First-principles data

Sr2Cu3O4Br2 in I4/mmm, +1% uniaxial strain along [001], other dimensions held
functional: DFT (r2SCAN)
density of states within about 0.4 eV of the Fermi level: 0.178 states/eV per atom
spin polarisation near the Fermi level: 15.27 %
largest spin moment on one atom: 0.622 μB

ordered Sn0.125Ge0.875 in Amm2, No. 38, uniaxial strain ε = -1% along [100]
functional: PET-OMAD-S (machine-learned potential)
volume: 24.1 Å³/atom

InMnF4 in P-43m
functional: CHGNet 0.3.0 (machine-learned potential)
remark: not the ground state; without LO-TO splitting
highest zone-center phonon frequency: 479 cm-1

cubic PbHfO3 in Pm-3m
functional: DFT (PBEsol)
shear modulus (Hill average): 92.81 GPa
Young's modulus (Hill average): 237.9 GPa
elastic constant C11: 357.8 GPa
elastic constant C12: 93.16 GPa
elastic constant C44: 72.96 GPa

ilmenite-type lithium niobate in R-3, No. 148, ε_biax = -2.25% in the (0001) plane
functional: DFT (PBEsol)
lattice constant a: 5.076 Å
lattice constant c: 14.28 Å
density: 4.623 g/cm³
mean distance to the nearest neighbour: 1.916 Å
shortest distance from Li to its first shell of neighbours: 2.082 Å
longest distance from Li to its first shell of neighbours: 2.201 Å
lab value: unstrained LiNbO3 (R-3): a = 5.212, c = 14.356 Å (powder, Powder X-ray Rietveld refinement); unstrained LiNbO3 (trigonal, R3c): density = 4.64 g/cm³ (X-ray density)

Fe3PtNi2 in C2/m, No. 12, ε_biax = +3% in the (001) plane
functional: revPBE
net magnetic moment: 1.68 μB/atom

PtPdNi2Si4 in Pm, No. 6, ε_biax = -1.2% in the (100) plane
functional: DFT (PBEsol)
lattice constant a: 5.396 Å
lattice constant b: 3.390 Å
lattice constant c: 11.47 Å
density: 8.405 g/cm³
mean distance to the nearest neighbour: 2.325 Å
shortest distance from Pt to its first shell of neighbours: 2.406 Å

NiAg in Pm-3m
functional: SevenNet-l3i5 (machine-learned potential)
formation energy: 0.32 eV/atom

L12 PtCu3
functional: revPBE
volume: 13.2 Å³/atom

Sr2HfTiO6 in P4/mmm, +0.5% uniaxial strain along [100]
functional: GLLB-SC
mean electron effective mass: 0.89 m_e

CuGaSeTe in I212121
functional: SevenNet-l3i5+D3(BJ) (machine-learned potential)
shear modulus (Hill average): 21.40 GPa
Young's modulus (Hill average): 57.66 GPa

perovskite sodium zinc fluoride
functional: DFT-LDA
calculated smallest direct gap: 4.158 eV

MoReS3Se in P3m1
functional: PBE+D3(BJ)
volume: 17.6 Å³/atom

copper antimony disulfide in P3m1, No. 156
functional: DFT (r2SCAN)
density of states within about 0.2 eV of the Fermi level: 0.600 states/eV per atom
mean Fermi velocity: 3.928 10⁵ m/s

gallium(II) sulfide, 2D sheet, fixed GaSe cell
functional: DFT (PBE)
remark: without LO-TO splitting
highest zone-center phonon frequency: 315 cm-1

orthorhombic tridymite (silica) in C2221, No. 20
functional: revPBE+D3(BJ)
mean electron effective mass: 0.80 m_e
lab value: SiO2 (amorphous): electron mass = 0.5 m_e (film, tunnelling effective mass, thermally grown thin oxide, Fowler-Nordheim tunnelling)

BaCaMg2Zn2 in Amm2, -1% biaxial strain in the (100) plane
functional: DFT (PBE)
remark: doubtful
energy relative to the unstrained cell: 1.081 meV/atom

ordered Mg0.5Zn0.5O in Pmn21, No. 31
functional: DFT (PBE)
remark: without LO-TO splitting
highest zone-center phonon frequency: 599 cm-1

NbWSe4 in P-6m2, No. 187, uniaxial strain ε = -3% along [1-100]
functional: r²SCAN+rVV10
volume: 21.1 Å³/atom

hafnium germanate in P-4m2, No. 115
functional: DFT (r2SCAN)
calculated band gap: 1.35 eV

c-hafnium(IV) nitride
functional: GLLB-SC
calculated band gap: 2.36 eV
lab value: band gap = 1.8 eV (cubic Th3P4 type, nearly direct; spectroscopy combined with theory, soft X-ray spectroscopy)

cubic barium zirconate, uniaxial strain ε = +2.4% along [111]
functional: DFT-LDA
remark: without LO-TO splitting
highest zone-center phonon frequency: 520 cm-1
lab value: unstrained BaZrO3 (cubic perovskite, Pm-3m): highest zone-centre phonon = 516 cm⁻¹ (single crystal, infrared reflectivity with Kramers-Kronig analysis)

ordered Sn0.5Ge0.5Sc2Te4 in C222, No. 21, ε_biax = +1% in the (001) plane
functional: DFT (PBE)
energy relative to the unstrained cell: 1.423 meV/atom
mean in-plane stress, positive in tension: 0.787 GPa

boron nitride in P-6m2, No. 187, ε_biax = +1% in the (0001) plane
functional: hybrid DFT (HSE06)
calculated smallest direct gap: 5.755 eV
lab value: BN (hexagonal (layered), P63/mmc): smallest direct gap = 6.42 eV (film, 300 K, photocurrent excitation spectroscopy)

zinc silicon nitride in P-6m2, No. 187
functional: PBE+D4
formation energy: 0.30 eV/atom

CuMo3 in R-3m, No. 166
functional: EAM (force field)
remark: doubtful: it relaxed to a cell whose proportions differ from the given one's by over 8%
shear modulus (Hill average): 39.52 GPa
Young's modulus (Hill average): 106.7 GPa
elastic constant C11: 186.7 GPa
elastic constant C12: 90.90 GPa
elastic constant C13: 76.61 GPa
elastic constant C33: 206.8 GPa

ordered Sn0.25Ge0.375Si0.375 in P3m1, No. 156
functional: rVV10
remark: doubtful: it includes the strain energy of another functional's geometry
formation energy: 0.12 eV/atom

NbMoCu3Al3 in Pm, +4.5% shear strain between [100] and [010]
functional: DFT (PBE)
density of states within about 0.4 eV of the Fermi level: 0.559 states/eV per atom
energy relative to the unstrained cell: 10.27 meV/atom
shear stress: 5.029 GPa

Sc3InGa2N6 in P3m1, No. 156
functional: DFT (PBEsol)
bulk modulus: 210 GPa

CdMnTe2 in Cm, No. 8, uniaxial strain ε = +3.6% along [010]
functional: DFT (PBEsol)
longest distance from Mn to its first shell of neighbours: 2.724 Å
mean transverse strain: -1.371 %

Ti2CoCu in P21/m, No. 11
functional: DFT-LDA
lattice constant a: 6.106 Å
lattice constant b: 3.012 Å
lattice constant c: 6.416 Å
density: 6.975 g/cm³
mean distance to the nearest neighbour: 2.396 Å
β of the conventional cell: 118.3 °

ordered Sn0.5Ge0.25Si0.25 in P3m1, No. 156, at 1.5 GPa
functional: DFT (PBE)
volume: 28.0 Å³/atom